Calculated properties

zinc zirconate (ZnZrO3) (R3c), (11-20) slab, 7.9 Å thick layer by SevenNet-l3i5+D3(BJ) (machine-learned potential) -> surface energy 1.36 J/m²
AuLi3 (Fm-3m), Mg dopant on a Li site (Mg_{Li}) (next to 8 Li), 1-in-24 replacement by PBE -> density of states within about 0.4 eV of the Fermi level 0.343 states/eV per atom
KNaSe (F-43m) by r2SCAN+D3(BJ) -> volume 31.5 Å³ per atom [observed: KNaSe (Pnma): volume 28.00 Å³/atom (diffraction)]
AlIn (P4/mmm), Pb substituting for In, 1 in 16 by PBE (remark: doubtful) -> density of states within about 0.4 eV of the Fermi level 0.407 states/eV per atom
HfSe2SnTe2 (Pm), sheet, N = 2 layers by r2SCAN+D3(BJ) -> density of states within about 0.2 eV of the Fermi level 0.173 states/eV per atom
GaP (R-3m), neutral P vacancy, 28-atom cell by PBEsol -> mean outward shift of the defect site's first shell of neighbours -0.256 Å, largest shift of a host atom 0.444 Å
MoTe4W (Pmma), sheet, N = 2 layers by rev-vdW-DF2 -> electron affinity 3.89 eV
monoclinic HfO2 (P21/c), (001) surface, 10.6 Å film by LDA (remark: doubtful: it includes the strain energy of another functional's geometry) -> surface energy 2.26 J/m²
AsFPt (P3m1), sheet, N = 2 layers by HSE06@PBE (remark: doubtful) -> ionization potential 5.00 eV
Bi2SbSe3 (P-3m1), Pb dopant on a Sb site (Pb_{Sb}), 1-in-4 replacement by MS2 -> density of states within about 0.4 eV of the Fermi level 0.516 states/eV per atom
Cl3K2Na (P-3m1), Cs dopant on a K site (Cs_{K}), 1-in-8 replacement by PBEsol -> lattice constant a 4.277 Å, lattice constant c 10.61 Å, mean distance from the doped site to its 6 nearest neighbours 3.257 Å, change in volume per atom 3.293 %
S6Sn2Zr (P-3m1), Ta dopant on a Zr site (Ta_{Zr}), 1-in-4 replacement by PBE0 (remark: doubtful) -> net spin moment of the cell 0.500 μB, largest spin moment on one atom 0.158 μB